Simulation summary

trigonal Li₂TeCl₆ (P-31m) by vdW-DF-cx -> density 2.75 g/cc, energy above the convex hull of competing phases -3 meV/atom
FeIr3 (Pm-3m) by r2SCAN meta-GGA -> degree of current spin polarization (negative when minority-spin dominated) 0.0 %, minimum directional plasma frequency 5.01 eV, free-carrier plasma frequency along the direction where it is highest 5.01 eV, resistivity–mean free path product 8.4 10⁻¹⁶ Ω m², ρ × λ (best axis) 8.4 10⁻¹⁶ Ω m², ρλ along the worst axis 8.4 10⁻¹⁶ Ω m²
orthorhombic Ti₂O₃(OH)₂·2H₂O (Fmm2) by r²SCAN+rVV10 -> formation energy -1.93 eV per atom
monoclinic CsP₂ (P2₁/m) by DFT (PBEsol) -> density 3.03 g/cc, electronic density of states at the Fermi level N(E_F) 0.22 per eV per atom
orthorhombic TaO₂I (Cmcm), temperature: 300 by Boltzmann equation in r²SCAN+rVV10 -> isotropic average of the lattice thermal conductivity tensor at 300 K (Boltzmann transport, r2SCAN meta-GGA) 12.65 W/mK, smallest eigenvalue of the κ_L tensor at 300 K (r2SCAN-BTE) 1.32 W/mK, ratio of the largest to the smallest principal lattice thermal conductivity at 300 K in r2SCAN with van der Waals interactions 15.6, mean fractional phonon linewidth ⟨Γ/ω⟩ at T = 300 K from vdW-corrected r²SCAN 1.5 %, fractional contribution of intermode tunnelling to κ_ph at T = 300 K from the phonon Boltzmann equation in r2SCAN 1 %
chalcopyrite silver aluminum diselenide by perturbation theory for the dielectric response (r²SCAN) -> high-frequency dielectric constant ε_∞ used in the polaron model 6.13
BaLaAgCl6 (P3) by r²SCAN+rVV10 -> density 4.38 g/cc, energy above the convex hull of competing phases 10 meV/atom, cohesive energy per atom 4.37 eV per atom
SrIn6 (P4/nbm) by r2SCAN meta-GGA -> total magnetic moment per atom 0.00 μB/atom
YSi2B2 (I4/mmm) by r2SCAN meta-GGA -> cell volume per atom 13.2 A^3/atom
monoclinic VCdAgO₄ (Cm) by r2SCAN meta-GGA -> cell volume per atom 13.7 A^3/atom [measured: VCdAgO4 (Pnma): volume = 13.29 Å³/atom (diffraction)]
ullmannite-type IrSbSe, temperature: 300 by DFT (PBEsol) -> largest principal value of the PBEsol BTE lattice thermal conductivity tensor at 300 K 19.16 W/mK, phonon thermal conductivity κ_ph in the direction where it is lowest, from the Boltzmann equation with the PBEsol functional at 300 K 19.16 W/mK, lattice thermal conductivity anisotropy κ_max/κ_min at 300 K (PBEsol, BTE) 1.00, average lattice thermal conductivity of the isotopically pure crystal at 300 K (BTE, PBEsol) 19.51 W/mK, average phonon linewidth-to-frequency ratio at 300 K from the Boltzmann transport equation with PBEsol 0.3 %, thermal-conductivity-weighted median phonon mean free path Λ_50 at 300 K (Boltzmann transport, PBEsol) 174.1 nm
SrYTe2 (P63/mmc) by a learned potential, which relaxed it where DFT didn't -> MLFF-relaxed volume 31.81 A^3/atom, energy of formation from structural optimisation using only a machine-learning force field -1.708 eV per atom, ΔE_hull from MLFF-only structural relaxation 82 meV/atom
tetragonal CICl₄ (I4/mmm) by r²SCAN+D4 -> formation energy -0.18 eV per atom
monoclinic SnO₂ (stannic oxide) (C2/m) by DFT-LDA (remark: without LO-TO splitting) -> highest Γ-point phonon frequency 754 1/cm [measured: SnO2 (rutile (cassiterite), P42/mnm): highest zone-centre phonon = 773 cm⁻¹ (Raman)]
cubic DyS (dysprosium monosulfide) (Fm-3m) by r2SCAN meta-GGA -> transparency bandwidth above the lowest plasmon energy 0.00 eV, hyperbolic window width ΔE 0.00 eV, metric chroma (C*) 26, CIE L* 92, color coordinate a* -5, CIE 1976 colour parameter b* 26
orthorhombic Re₂Si (Pnma) by r2SCAN meta-GGA -> total magnetic moment per atom 0.00 μB/atom